Calculated properties

r2SCAN meta-GGA run on HgZn4Te5 (P3m1, #156) finished: calculated bandgap = 0.77 eV
PBEsol+SOC run on YLuV2O8 (I-4) finished: calculated bandgap = 2.63 eV
r2SCAN meta-GGA run on Li3N (Pm-3m, #221), [001] axis strained uniaxially by +2% finished: calculated bandgap = 1.12 eV [measured: unstrained Li3N (P6/mmm): band gap = 2.2 eV (300 K)]
DD-r²SCANH run on SnO (Pmn21, #31), (001) plane strained biaxially by -1% finished: calculated bandgap = 2.43 eV [measured: unstrained SnO (P4/nmm): band gap = 0.7 eV]
DFT (PBEsol) run on LiBiOSe (P4/nmm, #129) finished: calculated bandgap = 1.16 eV
LDA (VWN) run on BaZn5 (P6/mmm) finished: calculated bandgap = 0.00 eV
B3PW91 run on B20 RuGe, [110] axis strained uniaxially by -0.5% (remark: doubtful) finished: calculated bandgap = 0.97 eV [measured: unstrained RuGe (B20 cubic, P213): band gap = 0.15 eV (ceramic, electrical resistivity)]
HISS run on ScTiIn (Cmcm) finished: calculated bandgap = 0.00 eV